Formula; Symmetry; Case; Functional; Remark; Result; lab value
Ti2CdPb; Pmmm; +1.5% biaxial strain in the (001) plane; WC; without LO-TO splitting; highest zone-center phonon frequency 219 cm⁻¹; -
Ni7AuIn4; No. 187; external pressure of 8 GPa; PBEsol; -; density of states within about 0.4 eV of the Fermi level 0.633 states/eV per atom; -
Zn3O4; No. 227; -; RPBE; -; volume 11.6 Å³ per atom; -
ordered Rb4Sn0.5Ge0.5S4; No. 216; -; MACE-MPA-0 (machine-learned potential); -; volume 33.9 Å³ per atom; -
rutile TiO2; -; +1.5% equibiaxial strain in (110); vdW-DF2; -; volume 11.4 Å³ per atom; unstrained TiO2 (P42/mnm): volume 10.41 Å³/atom (diffraction)
CaHfO2; No. 160; -; PBEsol; -; mean electron effective mass 0.78 electron masses; -
TiNiGe2; Pmn21; -; SCAN; doubtful: it includes the strain energy of another functional's geometry; formation energy -0.38 eV per atom; -
V2Se5; No. 139; -; revPBE; doubtful: it includes the strain energy of another functional's geometry; formation energy -0.18 eV per atom; -
Ag2InScO4; No. 164; -; GW (G₀W₀@PBE); -; computed smallest direct gap 2.731 eV; -
ordered Ge0.75Si0.25; No. 160; -1.5% equibiaxial strain in (0001); Tersoff (force field); -; volume 21.4 Å³ per atom; -
Sr3SnTi2O9; No. 123; -; r2SCAN; doubtful: it includes the strain energy of another functional's geometry; formation energy -3.15 eV per atom; -
chalcopyrite CdGeAs2; -; +0.75% equibiaxial strain in (001); r2SCAN; without LO-TO splitting; highest zone-center phonon frequency 260 cm⁻¹; unstrained CdGeAs2 (I-42d): highest zone-centre phonon 273.7 cm⁻¹ (room-temperature micro-Raman)
MgSiN2; P3m1; -; HSEsol; -; computed smallest direct gap 2.852 eV; MgSiN2 (Pna21): smallest direct gap 6.35 eV (film, optical transmittance)
beta-tridymite SiO2; No. 194; uniaxially strained by -1% along [1-100]; PBEsol; -; "lattice constant a 5.221 Å; lattice constant c 8.592 Å; density 1.953 g/cm³; mean distance to the nearest neighbour 1.606 Å; shortest distance from Si to its first shell of neighbours 1.604 Å; longest distance from Si to its first shell of neighbours 1.608 Å"; "unstrained SiO2 (high tridymite, P63/mmc): density 2.2 g/cm³ (given as specific gravity); unstrained SiO2 (high-tridymite, hexagonal, P63/mmc): a = 5.03, c = 8.22 Å"
InSbTe3; -; sheet, strained -3% along both in-plane axes; PBE; -; "energy relative to the unstrained cell 14.81 meV/atom; mean in-plane stress, positive in tension -2.480 N/m"; -
InGaO3; Cm; +1.5% biaxial strain in the (100) plane; PET-OMAD-S (machine-learned potential); -; "energy relative to the unstrained cell 3.514 meV/atom; mean in-plane stress, positive in tension 3.002 GPa"; -
AuAg2Cu2In7; P2; -2% biaxial strain in the (001) plane; MACE-MPA-0 (machine-learned potential); -; volume 20.8 Å³ per atom; -
VOBr; -; sheet, uniaxially strained by +1% along a shortest lattice vector; PBEsol; -; work function 4.94 eV; -
ordered Ge0.75Si0.25O2; No. 12; -; rev-vdW-DF2; -; volume 9.1 Å³ per atom; -
α-MoSi2; I4/mmm; +1.2% uniaxial strain along [001]; PBE; -; "density of states within about 0.2 eV of the Fermi level 0.094 states/eV per atom; energy relative to the unstrained cell 2.608 meV/atom; uniaxial stress, positive in tension 5.244 GPa"; -
β-Ge3N4; No. 176; uniaxially strained by +0.5% along [1-100]; PBEsol; -; volume 12.4 Å³ per atom; -
MgCd2Hg3Se6; No. 156; uniaxially strained by +3% along [1-100]; PBEsol; -; volume 28.4 Å³ per atom; -
PbZrBr6; -; sheet, strained +1.5% along both in-plane axes; PBEsol; -; ionization potential 6.99 eV; -
rutile WO2; No. 136; -; PBE; -; "density 10.56 g/cm³; mean distance to the nearest neighbour 1.986 Å; lattice constant a 5.008 Å; lattice constant c 2.706 Å; mean distance from the W site to its 6 nearest neighbours 2.036 Å"; WO2 (monoclinic, P21/c): density 10.8 g/cm³ (298 K)